Simulation summary

crystal & symmetry & system & measured & method & remark & result \\
\hline
NbWGe2Si2 & C2/m & +0.8% biaxial strain in the (001) plane & - & revTPSS & - & density of states within about 0.2 eV of the Fermi level 0.256 states/eV per atom \\
sodium mercury lanthanum phosphide (NaHg2LaP2) & P-3m1 & - & - & HSE06 & - & density of states within about 0.2 eV of the Fermi level 0.255 states/eV per atom \\
manganese cobalt titanium silicide (MnCoTiSi2) & I-4m2 & - & - & r2SCAN & - & density of states within about 0.2 eV of the Fermi level 0.518 states/eV per atom; spin polarisation near the Fermi level 17.47 %; largest spin moment on one atom 3.020 μB \\
TaTiRu2 & Pmma & +1% biaxial strain in the (010) plane & - & PBEsol & - & density of states within about 0.2 eV of the Fermi level 0.611 states/eV per atom; energy relative to the unstrained cell 3.345 meV/atom; mean in-plane stress, positive in tension 3.810 GPa \\
germanium selenide & P63/mmc & 2 GPa & - & rMS-RPBEl & - & density of states within about 0.2 eV of the Fermi level 0.154 states/eV per atom; mean Fermi velocity 6.790 10⁵ m/s \\
Mn-Pt compound MnPt3 & P63/mmc & - & MnPt3 (Cu3Au type, Pm-3m): ordered moment = 3.64 μB (for Mn) & AM05 & - & density of states within about 0.2 eV of the Fermi level 1.002 states/eV per atom; spin polarisation near the Fermi level 17.47 %; largest spin moment on one atom 3.643 μB \\
lanthanum ruthenium lead silicide (LaRuPbSi) & P21/m & +2% [010] uniaxial strain, lateral dimensions fixed & - & mTASK & - & density of states within about 0.2 eV of the Fermi level 0.328 states/eV per atom \\
L10 FePt & P4/mmm & - & ordered moment = 2.8 μB (for Fe, by neutron diffraction, on a bulk sample) & LDA & - & density of states within about 0.2 eV of the Fermi level 0.730 states/eV per atom; mean Fermi velocity 4.595 10⁵ m/s; spin polarisation near the Fermi level -14.91 %; largest spin moment on one atom 2.666 μB \\
NbIr2Fe & Cmcm & - & - & PBEsol & - & density of states within about 0.2 eV of the Fermi level 0.820 states/eV per atom; spin polarisation near the Fermi level -36.32 %; largest spin moment on one atom 0.880 μB \\
silver zinc silicide (Ag2ZnSi2) & C2/m & - & - & revTPSS & - & density of states within about 0.2 eV of the Fermi level 0.317 states/eV per atom \\
cubic BaNbO3 & - & - & - & WC & - & density of states within about 0.2 eV of the Fermi level 0.251 states/eV per atom; shear modulus (Hill average) 103.0 GPa; Young's modulus (Hill average) 261.5 GPa; elastic constant C11 365.8 GPa; elastic constant C12 99.92 GPa; elastic constant C44 86.85 GPa \\
Ag-In compound AgIn & P6/mmm & - & - & SCAN & - & density of states within about 0.2 eV of the Fermi level 0.325 states/eV per atom \\
Hf-Mo compound Hf4Mo & R-3m & - & - & r2SCAN & - & density of states within about 0.2 eV of the Fermi level 0.780 states/eV per atom \\
Pt-Ga compound Pt2Ga5 & R-3m & - & - & PBEsol & - & density of states within about 0.2 eV of the Fermi level 0.340 states/eV per atom \\
TaNbCo2Si4 & P-4m2 & - & - & AM05 & - & density of states within about 0.2 eV of the Fermi level 0.805 states/eV per atom \\
copper germanide (Cu2Ge) & Fm-3m & - & - & WC & - & density of states within about 0.2 eV of the Fermi level 0.372 states/eV per atom; mean Fermi velocity 10.61 10⁵ m/s \\
Cr-Ru compound Cr3Ru & Cmcm & - & - & MS1 & doubtful & density of states within about 0.2 eV of the Fermi level 0.666 states/eV per atom; spin polarisation near the Fermi level 54.06 %; largest spin moment on one atom 1.759 μB \\
lanthanum gallium aluminum germanide (La2GaAl2Ge) & P-6m2 & - & - & PBEsol+D3 & - & density of states within about 0.2 eV of the Fermi level 0.444 states/eV per atom \\
PdNb2S6 & - & sheet & - & rev-vdW-DF2 & - & density of states within about 0.2 eV of the Fermi level 0.166 states/eV per atom \\
calcium iron iridium germanide (CaFeIrGe2) & I-4m2 & - & - & HSE06 & - & density of states within about 0.2 eV of the Fermi level 0.328 states/eV per atom; spin polarisation near the Fermi level 20.84 %; largest spin moment on one atom 2.608 μB \\
barium strontium tantalum oxide (BaSrTa2O6) & P4/mmm & - & - & HSE06 & - & density of states within about 0.2 eV of the Fermi level 0.176 states/eV per atom \\
Ba-Mg-Li compound Ba4Mg3Li & P4/mmm & - & - & r2SCAN & - & density of states within about 0.2 eV of the Fermi level 0.953 states/eV per atom; shear modulus (Hill average) 9.15 GPa; Young's modulus (Hill average) 22.67 GPa; elastic constant C11 20.22 GPa; elastic constant C12 13.35 GPa; elastic constant C13 10.08 GPa \\
L12 FePd3 & - & 2.5 GPa & FePd3 (Cu3Au type, Pm-3m) at ambient pressure: ordered moment = 2.73 μB (for Fe, 300 K, neutron diffraction and magnetization) & HSEsol & - & density of states within about 0.2 eV of the Fermi level 0.317 states/eV per atom; spin polarisation near the Fermi level -51.87 %; largest spin moment on one atom 3.809 μB \\
Zr-Co-Zn compound Zr2CoZn & P4/mmm & - & - & PBEsol & not the ground state; doubtful & density of states within about 0.2 eV of the Fermi level 0.788 states/eV per atom; mean Fermi velocity 3.119 10⁵ m/s \\